Formula & Space group & Case & Theory & Result & measured \\
\hline
Fe-Co compound Fe5Co3 & No. 65 & - & PBE & lattice constant a 2.830 Å; lattice constant b 4.036 Å; lattice constant c 16.05 Å; density 8.259 g/cm³; mean distance to the nearest neighbour 2.449 Å; shortest distance from Fe to its first shell of neighbours 2.448 Å & - \\
zinc-blende AlN & - & biaxial ε∥ = +1%, (111) plane & GW (G0W0@PBE) & theoretical smallest direct gap 5.511 eV & AlN (F-43m): smallest direct gap 5.93 eV (film, spectroscopic ellipsometry) \\
spinel NiFeAlO4 & No. 74 & - & PBE+U & formation energy -2.2 eV per atom & - \\
RbZn2BO3H2 & No. 155 & same cell size and shape as RbZn2BO3F2 & PBEsol+D3 & theoretical smallest direct gap 4.116 eV & - \\
KAgO (potassium silver oxide) & No. 194 & - & SevenNet-0 (machine-learned potential) & formation energy -0.5 eV per atom & - \\
MgZn3SSe3 & No. 6 & biaxial ε∥ = +2%, (001) plane & MACE-MPA-0 (machine-learned potential) & volume 24 Å³ per atom & - \\
Tb9V3RePd & Pm & - & PBE & volume 25 Å³ per atom & - \\
Cu2ScAlO4 & C2/m & +1% uniaxial strain along [010] & r²SCAN & volume 11 Å³ per atom & - \\
CuAuRe2O8 (copper gold rhenium oxide) & No. 82 & - & PBEsol & mean electron effective mass 0.95 electron masses & - \\
V-Pt-Pd compound V6PtPd & No. 123 & - & PBE & volume 14 Å³ per atom & - \\
zinc-blende ZnS & No. 216 & - & HSE06@PBE & theoretical smallest direct gap 3.153 eV & band gap 3.68 eV (cubic, 298 K) \\
wurtzite InN & P63mc & - & r²SCAN & density 6.838 g/cm³; mean distance to the nearest neighbour 2.164 Å; lattice constant a 3.551 Å; lattice constant c 5.729 Å; mean distance from the In site to its 4 nearest neighbours 2.166 Å & density 6.88 g/cm³ (wurtzite, 300 K), a = 3.548 Å (hexagonal, unstrained) \\